DFT results

Compound  Symmetry  Case  Method  Remark  Result  measured
ZrSi2C2Sn  Imm2  on the lattice of GeSi2C2Sn  r²SCAN  -  density of states within about 0.2 eV of the Fermi energy 0.554 states/eV per atom  -
aluminum tantalate  Pbcn  -3% biaxial strain in the (100) plane, other dimensions held  PET-OMat-S (machine-learned potential)  -  elastic strain energy 33.55 meV atom⁻¹; average of the two in-plane principal stresses (tension taken as positive) -18.63 GPa  -
Ga2SeS  R3m  +2.25% shear strain between [1-100] and [0001]  PET-OMat-S+D3(BJ) (machine-learned potential)  -  elastic strain energy 0.326 meV atom⁻¹; shear stress τ 0.221 GPa  -
Ba2OTe  R-3m  -  PBE  -  electron band mass 0.44 m_e  -
Cd4Ca4As3PCl4  P-6m2  +0.5% biaxial strain in the (0001) plane  PBE  -  lattice parameter a 9.425 Å; lattice constant c 6.053 Å; theoretical density 3.592 g/cc; average nearest-neighbor distance ⟨dNN⟩ 2.703 Å; shortest P–neighbor distance in the first coordination shell 2.652 Å; longest P–X distance (X = first-shell neighbor) 2.652 Å  -
zirconium monochloride  -  2D sheet  PBEsol  -  frequency of the lowest Γ-point optical mode (negative values denote imaginary frequencies) 78.89 1/cm  -
CsO3Cl  Pmn21  +1.5% biaxial strain in the (100) plane  LDA  -  volume 17.2 A^3/atom  unstrained CsO3Cl (R3m): volume 19.67 Å³/atom (298 K, diffraction)
GdPd2P2  I4/mmm  -  r²SCAN  -  volume 16.6 A^3/atom  -
Y2ZrO5  Pnma  -  MACE-MPA-0 (machine-learned potential)  without LO-TO splitting  maximum zone-center phonon frequency (no LO-TO splitting) 742 1/cm  -
Sb4S3Se3  Pm  +1% uniaxial strain along [010]  r2SCAN+D3(BJ)  -  volume 26.1 A^3/atom  -
rocksalt zirconium carbide  Fm-3m  +4.5% uniaxial strain along [001]  PBE  -  frequency of the lowest Γ-point optical mode (negative values denote imaginary frequencies) 297.1 1/cm  -
B2 MgAu  Pm-3m  at 10 GPa  EAM (force field)  -  volume 17.6 A^3/atom  MgAu (Pm-3m) at ambient pressure: volume 17.31 Å³/atom (diffraction)
hafnium titanate  I41/amd  -  PET-MAD-S 1.6 (machine-learned potential)  -  volume 12.1 A^3/atom  -
KYHg2Cl8  Cm  -  PBE  doubtful: it includes the strain energy of another functional's geometry  heat of formation -1.38 eV atom⁻¹  -
hcp Ru  P63/mmc  +3% biaxial strain in the (10-10) plane, other dimensions held  PET-OMAD-S (machine-learned potential)  -  frequency of the lowest Γ-point optical mode (negative values denote imaginary frequencies) 164.0 1/cm  -
tetragonal BTO  P4mm  +2.4% biaxial strain in the (110) plane, other dimensions held  HSE06  -  calculated energy band gap 3.24 eV  unstrained BaTiO3 (perovskite, P4mm): band gap 3.22 eV
Sn5Cu3O8  P4mm  -  rev-vdW-DF2  -  density of states within about 0.4 eV of the Fermi energy 0.277 states/eV per atom  -
Sc2BiSbSe4Te2  -  2D sheet, -2% biaxial strain in its plane  WC  doubtful  electron affinity (EA) 3.10 eV  -
Mg3ZnSi4N8  P1  -  MACE-MPA-0+D3(BJ) (machine-learned potential)  -  volume 10.5 A^3/atom  -
Nb2W2SSe7  P3m1  at 2 GPa  LDA  -  density of states within about 0.4 eV of the Fermi energy 0.389 states/eV per atom  -
niobium diarsenide  C2/m  -  PBE  -  heat of formation -0.54 eV atom⁻¹  -
Sr2ZrPbO6  Amm2  at 2 GPa  RPBE  -  volume 15.4 A^3/atom  -
Al4C2Ge  R3m  at 16 GPa  PBEsol  -  density of states within about 0.2 eV of the Fermi energy 0.349 states/eV per atom  -
β-divanadium nitride  -  -  PET-OMat-S (machine-learned potential)  -  heat of formation -1.01 eV atom⁻¹  formation enthalpy -264.5 kJ/mol (298 K)
InB2As3  P-6m2  -  optB88-vdW  -  heat of formation 0.38 eV atom⁻¹  -
α-berlinite (aluminium phosphate)  -  -  HSE06@PBE  -  calculated direct band gap 7.532 eV  -
SnGeSi2O8  Pm  -2.25% biaxial strain in the (100) plane, other dimensions held  HSE06@PBE  -  calculated direct band gap 4.947 eV  -
InGaAl2P4  P3m1  -1.5% biaxial strain in the (0001) plane  GW (G₀W₀@PBE)  -  calculated direct band gap 2.095 eV  -
stannite Cu2HgGeS4  I-42m  +0.75% biaxial strain in the (001) plane  HSE03  -  calculated direct band gap 0.837 eV  unstrained Cu2HgGeS4 (high-temperature orthorhombic, Pmn21): band gap 1.6 eV
Sc5BN6  P3m1  -  PBEsol  doubtful  mh* (harmonic average over directions) 2.779 m_e  -
β-BiI  C2/m  +3% biaxial strain in the (001) plane  PBE+D3(BJ)  -  volume 41.0 A^3/atom  unstrained BiI (C2/m): volume 39.78 Å³/atom (diffraction)
vanadium nitride  Fm-3m  on the lattice of NbN  PBE  doubtful  net magnetization 0.74 μ_B/atom  -